{"formula": "BaMnO6Te", "sg": "P312", "xc": "r2SCAN", "net magnetization [μB/atom]": 0.00}
{"formula": "BaCuTe2", "sg": "P4/nmm", "xc": "r²SCAN+rVV10", "enthalpy of formation [eV/atom]": -1.08}
{"formula": "Al2Ba6O10", "sg": "I4/m", "xc": "r²SCAN+rVV10", "bulk elastic modulus [GPa]": 75}
{"formula": "rock salt SY", "sg": "Fm-3m", "xc": "r²SCAN+rVV10", "enthalpy of formation [eV/atom]": -2.31}
{"formula": "shirokshinite (F2KMg2NaO10Si4)", "xc": "r2SCAN", "net magnetization [μB/atom]": 0.00}
{"formula": "Ba3Ir2O9 (0001)", "sg": "R-3m", "case": "slab: large", "xc": "RPBE", "adsorption energy of atomic hydrogen at the GGA-RPBE level [eV]": -0.85, "RPBE adsorption energy of CH3 [eV]": 0.49, "E_ads(H) − E_ads(CH3) (RPBE) [eV]": -1.34}
{"formula": "Cu2O", "sg": "Pn-3m", "measured": "volume = 12.96 Å³/atom (diffraction)", "xc": "HSE06", "cell volume per atom [Å^3/atom]": 13.1}
{"formula": "Sr3Al2O6", "sg": "R-3m", "xc": "HSE06", "net magnetization [μB/atom]": 0.00}
{"formula": "GeRu2 (001)", "sg": "Pnma", "xc": "r2SCAN", "work function φ [eV]": 4.61}
{"formula": "InSb2Se4", "sg": "R-3m", "xc": "RPBE", "remark": "on (0001)", "EDL capacitance calculated with the RPBE functional [μF/cm²]": 13.1, "PZC (RPBE) [V]": -0.14}
{"formula": "N8TaTi7", "sg": "Fm-3m", "case": "dilute C impurity", "xc": "r2SCAN", "heat of solution of carbon on the nitrogen sublattice [eV]": -0.88, "heat of solution of carbon on the nitrogen sublattice at the solubility limit [eV]": 0.10, "volume change per C atom substituting for N [Å^3]": 1.3}
{"formula": "As3O8Tl", "sg": "C2/c", "xc": "HSE06", "calculated band-gap energy [eV]": 5.09}
{"formula": "Au17La2 (10-10)", "sg": "R-3m", "xc": "r2SCAN", "remark": "perhaps lowered by a distortion", "surface energy γ [J m-2]": 0.85}
{"formula": "rock salt AsLa (100)", "xc": "r²SCAN+rVV10", "work function φ [eV]": 3.85}
{"formula": "ζ-C3V4", "xc": "r2SCAN", "net magnetization [μB/atom]": 0.00}
{"formula": "P2S8Zn3 (212)", "sg": "P-4n2", "xc": "r2SCAN", "remark": "perhaps lowered by a distortion", "surface energy γ [J m-2]": 0.41}
{"formula": "B2Ta3", "sg": "P4/mbm", "xc": "PBEsol", "enthalpy of formation [eV/atom]": -0.72}
{"formula": "Li2Ca6Tl", "sg": "Fmmm", "case": "(010) surface", "xc": "r2SCAN", "adsorption energy of the undissociated NH3 molecule with the r²SCAN meta-GGA [eV]": -0.75}
{"formula": "AgF5Pd2", "sg": "C2/m", "xc": "HSE06", "calculated direct gap E_g^dir [eV]": 2.36}
{"formula": "Cu3SbTe4", "sg": "I-42m", "case": "F(i)", "xc": "r2SCAN", "binding energy of an extra fluorine atom to the host lattice [eV]": 2.32, "effective volume of one added fluorine atom [Å^3]": 3.9, "M_tot(host cell + one F atom) − M_tot(host cell) [μB]": 0.00}
{"formula": "BiErO3", "sg": "R3c", "xc": "HSE06", "remark": "4f levels left out", "calculated direct gap E_g^dir [eV]": 4.41, "calculated band gap with SOC [eV]": 3.78}
{"formula": "Mg2CdZnO4", "sg": "I-42m", "xc": "r2SCAN", "calculated density [g/cm^3]": 4.71, "formation energy ΔE_cp relative to the most competing phases [meV per atom]": 99, "cohesive energy of the solid [eV/atom]": 4.28}
{"formula": "C12A7 electride (Al7Ca6O16)", "xc": "HSE06", "calculated band-gap energy [eV]": 0.00}
{"formula": "KSrTa2O6", "sg": "P4/mmm", "xc": "PBEsol", "modulus of elasticity in shear [GPa]": 111, "Young's modulus of elasticity [GPa]": 283}
{"formula": "InCrO3", "sg": "Pnma", "case": "(121) surface", "xc": "r²SCAN+rVV10", "electron affinity at the semilocal level [eV]": 4.33, "IE (semilocal DFT) [eV]": 5.94}
{"formula": "Heusler GaNbNi2 (331)", "sg": "Fm-3m", "case": "non-spin-polarized", "xc": "r²SCAN+rVV10", "surface energy γ [J m-2]": 2.35}
{"formula": "MnNa2Se2", "sg": "Ibam", "xc": "HSE06", "calculated direct gap E_g^dir [eV]": 3.08, "calculated band gap with SOC [eV]": 2.90}
{"formula": "CuCd2AlTe4", "sg": "I-42m", "xc": "an optimally tuned hybrid (PBE-based)", "tuned SR EXX fraction [%]": 34.8, "second central moment of the Wannier function used in the tuning procedure [Å²]": 3.40}
{"formula": "Co6Pd5", "sg": "P-1", "xc": "r2SCAN", "enthalpy of formation [eV/atom]": 0.06}
{"formula": "B4Ir4Y", "sg": "P42/nmc", "xc": "r2SCAN", "enthalpy of formation [eV/atom]": -0.55}
{"formula": "InLa2Tl (103)", "sg": "P4/mmm", "xc": "r2SCAN", "surface energy γ [J m-2]": 0.89}
{"formula": "Co2Sn2Th", "sg": "P4/nmm", "xc": "r2SCAN", "cell volume per atom [Å^3/atom]": 19.9}